First-principles data

r2SCAN predicts that tetragonal Nb2MoPt in P4/mmm has a mean atomic volume of 16.7 Å3/atom.
optB88-vdW predicts that tetragonal O in I4/mmm has a mean atomic volume of 10.5 Å3/atom.
PET-OMat-S (machine-learned potential) predicts that cubic InMn4NiSe8 in F-43m has a mean atomic volume of 21.9 Å3/atom.
r²SCAN+D3(BJ) predicts that Sn4S5Se2Te in P3m1 (-0.75% uniaxial strain along [11-20]) has a mean atomic volume of 24.8 Å3/atom.
r2SCAN gives Nb5Ir4Pd in P4/mmm (+2% uniaxial strain along [001]) a mean atomic volume of 16.1 Å3/atom.
PBEsol predicts that Zr4CrN5 in R-3m has a mean atomic volume of 11.1 Å3/atom.
r²SCAN+rVV10 predicts that Sn2ZrS4Te2 in P-3m1 (at 2 GPa) has a mean atomic volume of 24.6 Å3/atom.
PET-MAD-S 1.6 (machine-learned potential) predicts that CoSb2-type IrN2 (-0.75% (100) biaxial strain) has a mean atomic volume of 9.1 Å3/atom.
PBEsol gives InAl5P2Sb4 in Cm a mean atomic volume of 26.9 Å3/atom.
r2SCAN gives orthorhombic Ru6In5Sn in Cmmm (+1% (001) biaxial strain) a mean atomic volume of 16.6 Å3/atom.
WC gives CsNa2Au3Sb2 in R-3m a mean atomic volume of 27.6 Å3/atom.
PET-OMat-S+D3(BJ) (machine-learned potential) gives monoclinic C6H2Cl2O4 in P21/c (external pressure of 1.5 GPa) a mean atomic volume of 11.3 Å3/atom. Measurements on C6H2Cl2O4 (P21/c) at ambient pressure find a volume of 12.31 Å³/atom (100 K, diffraction).